Calculations on intermetallic Au2Cu (space group Cmcm) (+1% (001) biaxial strain) with DFT (r2SCAN) yield a lattice constant a of 3.687 Å, a lattice constant b of 12.49 Å, a lattice constant c of 4.110 Å, a density of 16.05 g/cm³, a mean distance to the nearest neighbour of 2.711 Å and a shortest distance from Au to its first shell of neighbours of 2.703 Å.
Calculations on A15 Mo3Si (space group Pm-3n) with DFT (r2SCAN) yield a lattice constant a of 4.890 Å, a density of 8.973 g/cm³, a mean distance to the nearest neighbour of 2.517 Å, a shortest distance from Mo to its first shell of neighbours of 2.445 Å and a longest distance from Mo to its first shell of neighbours of 2.995 Å. Measurements on Mo3Si (Pm-3n) find a = 4.9 Å (A15) and a density of 8.97 g/cm³ (A15, X-ray).
With DFT (r2SCAN), we obtain for zirconium palladium nickel arsenide (Zr3PdNi3As4) (space group Pm) a lattice constant a of 6.513 Å, a lattice constant b of 3.856 Å, a lattice constant c of 7.276 Å, a density of 7.780 g/cm³, a mean distance to the nearest neighbour of 2.483 Å and a β of the conventional cell of 91.42 °.
With DFT (r2SCAN), we obtain for niobium gallium nitride (Nb3GaN) (space group Cmcm) (-0.8% (001) biaxial strain) a lattice constant a of 3.274 Å, a lattice constant b of 10.48 Å, a lattice constant c of 8.378 Å, a density of 8.378 g/cm³, a mean distance to the nearest neighbour of 2.266 Å and a shortest distance from Nb to its first shell of neighbours of 2.149 Å.
Calculations on zirconium cobalt nickel germanide (Zr2CoNi3Ge3) (space group Amm2) (-1% (001) biaxial strain) with DFT (r2SCAN) yield a lattice constant a of 3.889 Å, a lattice constant b of 9.891 Å, a lattice constant c of 6.543 Å, a density of 8.385 g/cm³, a mean distance to the nearest neighbour of 2.454 Å and a shortest distance from Ni to its first shell of neighbours of 2.343 Å.
Calculations on CaPb2Hf3O9 (space group Cmmm) (at 4.5 GPa) with hybrid DFT (HSE06) yield a lattice constant a of 5.763 Å, a lattice constant b of 17.25 Å, a lattice constant c of 4.057 Å, a density of 9.341 g/cm³ and a mean distance to the nearest neighbour of 2.164 Å.
With DFT (r2SCAN), we obtain for intermetallic Ir7RhNi2 (space group P3m1) a lattice constant a of 2.710 Å, a lattice constant c of 21.32 Å, a density of 19.17 g/cm³, a mean distance to the nearest neighbour of 2.627 Å, a shortest distance from Ni to its first shell of neighbours of 2.547 Å and a longest distance from Ni to its first shell of neighbours of 2.710 Å.
With DFT (r2SCAN), we obtain for In5AlP5Sb (space group P3m1) ([1-100] axis strained uniaxially by +2%) a lattice constant a of 4.248 Å, a lattice constant c of 20.61 Å, a density of 4.587 g/cm³, a mean distance to the nearest neighbour of 2.533 Å, a shortest distance from P to its first shell of neighbours of 2.357 Å and a longest distance from P to its first shell of neighbours of 2.586 Å.
With DFT-PBEsol, we obtain for Ag5Al7 (space group Amm2) a lattice constant a of 3.880 Å, a lattice constant b of 6.161 Å, a lattice constant c of 16.35 Å, a density of 6.189 g/cm³ and a mean distance to the nearest neighbour of 2.688 Å.
Calculations on Ba3CoNb2O9 (space group P-3m1) with DFT (r2SCAN) yield a lattice constant a of 5.765 Å, a lattice constant c of 7.081 Å, a density of 6.523 g/cm³ and a mean distance to the nearest neighbour of 2.164 Å. In the lab, it shows a = 5.774, c = 7.085 Å (powder, 295 K, X-ray diffraction).
Calculations on NbW4Mo5 (space group P4/mmm) (+1% uniaxial strain along [001]) with DFT (r2SCAN) yield a lattice constant a of 3.165 Å, a lattice constant c of 16.04 Å, a density of 13.52 g/cm³, a mean distance to the nearest neighbour of 2.745 Å, a shortest distance from W to its first shell of neighbours of 2.735 Å and a longest distance from W to its first shell of neighbours of 2.755 Å.
With DFT (r2SCAN), we obtain for Ge3Si2C (space group P3m1) a lattice constant a of 3.693 Å, a lattice constant c of 18.49 Å, a density of 4.350 g/cm³, a mean distance to the nearest neighbour of 2.189 Å, a shortest distance from Si to its first shell of neighbours of 1.920 Å and a longest distance from Si to its first shell of neighbours of 2.416 Å.
With DFT-PBEsol, we obtain for intermetallic Sc2Ni9Ga (space group P4/mmm) a lattice constant a of 3.633 Å, a lattice constant c of 10.71 Å, a density of 8.080 g/cm³ and a mean distance to the nearest neighbour of 2.517 Å.
With DFT (r2SCAN), we obtain for wurtzite indium(III) nitride (+0.75% (0001) biaxial strain) a lattice constant a of 3.578 Å, a lattice constant c of 5.694 Å, a density of 6.778 g/cm³, a mean distance to the nearest neighbour of 2.172 Å, a shortest distance from In to its first shell of neighbours of 2.172 Å and a longest distance from In to its first shell of neighbours of 2.177 Å. As measured, unstrained InN (P63mc) has a density of 6.81 g/cm³ (298 K). As measured, unstrained InN (wurtzite, P63mc) has a = 3.545, c = 5.703 Å (298 K).
Calculations on C4H8N2O2Se (space group P-1) with HSE06+D3 yield a lattice constant a of 5.908 Å, a lattice constant b of 7.141 Å, a lattice constant c of 8.668 Å, a density of 1.927 g/cm³, a mean distance to the nearest neighbour of 1.168 Å and a shortest distance from Se to its first shell of neighbours of 1.890 Å.
With r2SCAN+D3(BJ), we obtain for Se (space group C2/m) (remark: doubtful) a lattice constant a of 5.238 Å and a lattice constant c of 4.075 Å.
Calculations on Mo2Al3 (space group I4/mmm) (+2.4% biaxial strain in the (001) plane) with DFT (r2SCAN) yield a lattice constant a of 3.407 Å, a lattice constant c of 13.55 Å, a density of 5.763 g/cm³, a mean distance to the nearest neighbour of 2.596 Å, a shortest distance from Al to its first shell of neighbours of 2.660 Å and a longest distance from Al to its first shell of neighbours of 2.865 Å.
With DFT (r2SCAN), we obtain for stannite Cu2ZnGeSe4 (space group I-42m) (at 2 GPa) a lattice constant a of 5.529 Å, a lattice constant c of 11.09 Å, a density of 5.690 g/cm³, a mean distance to the nearest neighbour of 2.384 Å, a shortest distance from Cu to its first shell of neighbours of 2.370 Å and a longest distance from Cu to its first shell of neighbours of 2.370 Å. Measurements on Cu2ZnGeSe4 (stannite, I-42m) at ambient pressure find a = 5.61, c = 11.047 Å (300 K) and a density of 5.52 g/cm³ (X-ray).
With DFT-PBEsol, we obtain for FePd6Sb (space group P4/mmm) (-1.5% biaxial strain in the (001) plane) a lattice constant a of 3.865 Å, a lattice constant c of 7.952 Å, a density of 11.41 g/cm³, a mean distance to the nearest neighbour of 2.715 Å, a shortest distance from Fe to its first shell of neighbours of 2.709 Å and a longest distance from Fe to its first shell of neighbours of 2.733 Å.
With DFT (r2SCAN), we obtain for ZnMn2CrO6 (space group R3) (+1.5% biaxial strain in the (0001) plane) a lattice constant a of 5.064 Å, a lattice constant c of 13.36 Å, a density of 5.429 g/cm³, a mean distance to the nearest neighbour of 1.951 Å, a shortest distance from Mn to its first shell of neighbours of 1.932 Å and a longest distance from Mn to its first shell of neighbours of 2.031 Å.
Calculations on BaSe2S (space group P-421m) with hybrid DFT (HSE06) yield a lattice constant a of 7.177 Å, a lattice constant c of 4.352 Å, a density of 4.850 g/cm³ and a mean distance to the nearest neighbour of 2.501 Å.
With DFT-PBEsol, we obtain for manganese germanide (Mn2Ge) (space group P63/mmc) (+0.75% (0001) biaxial strain) a lattice constant a of 4.142 Å, a lattice constant c of 4.970 Å, a density of 8.207 g/cm³, a mean distance to the nearest neighbour of 2.423 Å, a shortest distance from Mn to its first shell of neighbours of 2.392 Å and a longest distance from Mn to its first shell of neighbours of 2.695 Å.
With hybrid DFT (HSE06), we obtain for beryllium zinc mercury telluride (BeZnHg3Te5) (space group Pm) (-1% (001) biaxial strain) a lattice constant a of 7.639 Å, a lattice constant b of 4.405 Å, a lattice constant c of 18.58 Å, a density of 7.051 g/cm³, a mean distance to the nearest neighbour of 2.650 Å and a shortest distance from Hg to its first shell of neighbours of 2.785 Å.
Calculations on WMo3Se8 (space group P-6m2) (-2% biaxial strain in the (0001) plane) with HSE06+D3 yield a lattice constant a of 3.198 Å, a lattice constant c of 26.41 Å, a density of 7.831 g/cm³, a mean distance to the nearest neighbour of 2.496 Å, a shortest distance from Mo to its first shell of neighbours of 2.493 Å and a longest distance from Mo to its first shell of neighbours of 2.494 Å.
Calculations on InAlPSb (space group P3m1) with DFT (r2SCAN) yield a lattice constant a of 4.262 Å, a lattice constant c of 6.993 Å, a density of 4.446 g/cm³ and a mean distance to the nearest neighbour of 2.496 Å.
Calculations on SiBi4Te7 (space group P-3m1) (+1.5% (0001) biaxial strain) with r2SCAN+rVV10 yield a lattice constant a of 4.406 Å, a lattice constant c of 24.05 Å, a density of 7.218 g/cm³, a mean distance to the nearest neighbour of 3.063 Å, a shortest distance from Bi to its first shell of neighbours of 3.068 Å and a longest distance from Bi to its first shell of neighbours of 3.282 Å.
Calculations on magnesium zinc oxide (MgZnO2) (space group P3m1) ([11-20] axis strained uniaxially by -1.5%) with DFT (r2SCAN) yield a lattice constant a of 3.264 Å, a lattice constant c of 5.154 Å, a density of 4.292 g/cm³, a mean distance to the nearest neighbour of 1.967 Å, a shortest distance from Mg to its first shell of neighbours of 1.957 Å and a longest distance from Mg to its first shell of neighbours of 1.978 Å.
With DFT (r2SCAN), we obtain for potassium ruthenium oxide (KRuO3) (space group R-3) (+4.5% (0001) biaxial strain) a lattice constant a of 5.615 Å, a lattice constant c of 16.80 Å, a density of 4.087 g/cm³, a mean distance to the nearest neighbour of 2.113 Å, a shortest distance from Ru to its first shell of neighbours of 1.982 Å and a longest distance from Ru to its first shell of neighbours of 1.990 Å.
Calculations on In3Ga3NP4As (space group P1) (+1.5% (010) biaxial strain) with hybrid DFT (HSE06) yield a lattice constant a of 6.850 Å, a lattice constant b of 6.779 Å, a lattice constant c of 7.642 Å, a density of 4.862 g/cm³, a mean distance to the nearest neighbour of 2.266 Å and a shortest distance from Ga to its first shell of neighbours of 1.976 Å.
Calculations on Cr3Si-type V3Pt (under 6 GPa) with DFT (r2SCAN) yield a lattice constant a of 4.750 Å, a density of 10.78 g/cm³, a mean distance to the nearest neighbour of 2.445 Å, a shortest distance from Pt to its first shell of neighbours of 2.655 Å, a longest distance from Pt to its first shell of neighbours of 2.655 Å and a change in volume of -2.388 %. Measurements on V3Pt (A15, Pm-3n) at ambient pressure find a = 4.814 Å.
With hybrid DFT (HSE06), we obtain for Zn2PN3 (space group Cmc21) (-2.4% uniaxial strain along [100]) a lattice constant a of 9.137 Å, a lattice constant b of 5.506 Å, a lattice constant c of 4.942 Å, a density of 5.444 g/cm³, a mean distance to the nearest neighbour of 1.745 Å and a shortest distance from P to its first shell of neighbours of 1.601 Å. When Zn2PN3 (Cmc21) is measured, a = 9.378, b = 5.477, c = 4.924 Å (powder X-ray diffraction, on the paper's own axes).
With DFT (r2SCAN), we obtain for SnSi4C5 (space group P3m1) a lattice constant a of 3.176 Å, a lattice constant c of 13.08 Å, a density of 4.233 g/cm³ and a mean distance to the nearest neighbour of 1.901 Å.